compound & symmetry & case & functional & remark & top optical phonon [cm⁻¹] & experiment \\
\hline
monoclinic tellurium disulfide (TeS2) & C2, monoclinic & +6.75% shear deformation between [001] and [010] & r2SCAN+D3(BJ) & doubtful: it relaxed to a cell whose proportions differ from the given one's by over 8%; without LO-TO splitting & 417 & - \\
orthorhombic Pd3Cu5 & Cmmm, orthorhombic & +2.4% [001] uniaxial strain & PBEsol & without LO-TO splitting & 250 & - \\
orthorhombic InAlAsSb & Pmm2, orthorhombic & - & HSE06 & without LO-TO splitting & 343 & - \\
orthorhombic Ga2B3As3Sb2 & Imm2, orthorhombic & under 16 GPa & r²SCAN & without LO-TO splitting & 689 & - \\
RbKH2I4 & I222 & - & r²SCAN & without LO-TO splitting & 755 & - \\
LiTaRuSi & F-43m & - & PET-OMat-S (machine-learned potential) & without LO-TO splitting & 459 & - \\
cubic Ti3AlC & Pm-3m, cubic & +1.2% (001) biaxial strain & HSE03 & without LO-TO splitting & 726 & - \\
rhombohedral LaSbO3 & R3m, rhombohedral & - & PET-OMAD-S (machine-learned potential) & without LO-TO splitting & 644 & - \\
trigonal BaWF6 & P312, trigonal & - & PBEsol & without LO-TO splitting & 612 & - \\
Sn3InO & Pm-3m & +2% biaxial strain in the (001) plane & r²SCAN & without LO-TO splitting & 73 & - \\
NbVFe & Imma & -1.2% biaxial strain in the (010) plane & PBEsol & without LO-TO splitting & 394 & - \\
rhombohedral CaHOF & R3m, rhombohedral & -0.8% (0001) biaxial strain & PBEsol & without LO-TO splitting & 3453 & - \\
rhombohedral Ga2LuAlS6 & R3, rhombohedral & - & r²SCAN & without LO-TO splitting & 366 & - \\
cubic lutetium pyrogermanate (Lu2Ge2O7) & Fd-3m, cubic & lattice parameters set to Lu2Si2O7 values & r²SCAN & without LO-TO splitting & 897 & - \\
tetragonal LaNiAl3 & I-4m2, tetragonal & - & HSE06 & without LO-TO splitting & 402 & - \\
trigonal MoCl6 & P-31m, trigonal & under 1.5 GPa & HSE06+D3 & without LO-TO splitting & 409 & - \\
tetragonal CuScSe2 & I-42d, tetragonal & - & LDA & without LO-TO splitting & 298 & - \\
MgSc3Co2 & P4/mmm & - & HSE06 & without LO-TO splitting & 267 & - \\
chalcopyrite copper indium sulfide & I-42d, tetragonal & +3% (001) biaxial strain & r²SCAN & without LO-TO splitting & 306 & unstrained CuInS2 (I-42d): highest zone-centre phonon 328 cm⁻¹ (infrared spectroscopy) \\
tetragonal MgZnGe2As4 & I-4, tetragonal & - & PET-OMat-S (machine-learned potential) & without LO-TO splitting & 296 & - \\
orthorhombic ScAl3N4 & Amm2, orthorhombic & under 5 GPa & PBEsol & without LO-TO splitting & 739 & - \\
hexagonal SnGeN2 & P63/mmc, hexagonal & - & PET-OMat-S (machine-learned potential) & without LO-TO splitting & 701 & - \\
tetragonal Zn5AuCu2 & I4/mmm, tetragonal & - & PBEsol & without LO-TO splitting & 230 & - \\
monoclinic Rb2H2Se & C2/c, monoclinic & - & SevenNet-l3i5+D3(BJ) (machine-learned potential) & without LO-TO splitting & 4314 & - \\